crystal & symmetry & system & method & result & measured \\
\hline
lautite (CuAsS) & - & (010) biaxial strain, ε∥ = +1%, ε⊥ = 0 & r2SCAN meta-GGA & average nearest-neighbor distance ⟨dNN⟩ 2.282 angstrom; shortest S nearest-neighbour distance 2.278 angstrom; largest S–ligand distance in the first coordination shell 2.306 angstrom & - \\
LaY2AlO6 & P3m1, No. 156 & - & HSEsol & calculated minimum vertical band gap 4.720 eV & - \\
PtNi & R-3m, No. 166 & - & GGA-PBEsol & density of states within about 0.2 eV of the Fermi energy 1.470 states/eV per atom; Fermi-surface average of vF 3.342 10⁵ m/s; near-EF spin polarization -64.13 %; largest atomic spin magnetic moment 0.775 μ_B & Ni0.5Pt0.5 (alloy, Fm-3m): ordered moment 0.28 μB (for Ni, magnetic diffuse neutron scattering) \\
In2AlGaO6 & Cm, No. 8 & -1.6% (001) biaxial strain & GGA-PBEsol & strain energy 3.346 meV/atom; ⟨σ∥⟩ (tension positive) -2.614 GPa & - \\